Task: estimate the hybrid DFT (HSE06) result for GeSeTe [C2/m] (remark: doubtful: it includes the strain energy of another functional's geometry).
Answer: energy of formation -0.02 eV/atom

Q: What does MACE-MPA-0 (machine-learned potential) give for InAl₂P₂As [I4̄m2] (-1.5% (110) biaxial strain)?
A: The volume is 23.1 Å³/atom.

Experiment gives HfSe2 (P-3m1) a band gap of 1.13 eV (n-type).
Q: What does DFT (LDA) give for 1T-HfSe2 [P-3m1] (+0.5% uniaxial strain along [0001])?
A: The calculated band gap is 0.40 eV.

Task: estimate the hybrid DFT (HSE06) result for IrTaO₄ [I4₁md].
Answer: calculated smallest direct gap 2.503 eV, hole mass (harmonic mean over directions) 1.212 m_e, shear modulus (Hill average) 96.40 GPa, Young's modulus (Hill average) 258.6 GPa, elastic constant C11 571.5 GPa and elastic constant C12 33.55 GPa

Task: estimate the rMS-RPBEl result for Zr₄RhCu [Cmmm].
Answer: volume 19.3 Å³/atom

Task: estimate the DFT (r2SCAN) result for Zr2InAs [R3m].
Answer: density of states within about 0.2 eV of the Fermi level 0.506 states/eV per atom and mean Fermi velocity 3.941 10⁵ m/s

Task: estimate the optPBE-vdW result for AlSnTe₃ [P3̄1m].
Answer: volume 34.0 Å³/atom

Q: What does DFT (PBEsol) give for Ti₂NbSb [P4/mmm]?
A: The bulk modulus is 140 GPa.

Task: estimate the DFT (PBEsol) result for Mn₃Pt [R3̄m].
Answer: net moment 0.40 μB/atom

Experiment gives unstrained MnPd (Pm-3m) a volume of 15.63 Å³/atom (diffraction).
Q: What does DFT (PBEsol) give for B2 MnPd [Pm-3m] (-2% biaxial strain in the (110) plane) (remark: not the ground state)?
A: The volume is 14.2 Å³/atom.

Q: What does DFT (PBEsol) give for CrAgSe4 [P2/m]?
A: The density of states within about 0.4 eV of the Fermi level is 0.367 states/eV per atom, the shear modulus (Hill average) is 25.18 GPa, the Young's modulus (Hill average) is 63.26 GPa, the highest zone-centre vibration of the computed cell is 285.8 cm⁻¹, the largest spin moment on one atom is 2.539 μB and the Poisson's ratio (Hill average) is 0.256.

Q: What does MACE-MPA-0 (machine-learned potential) give for Sc2IrAg [P4/mmm]?
A: The bulk modulus is 107 GPa.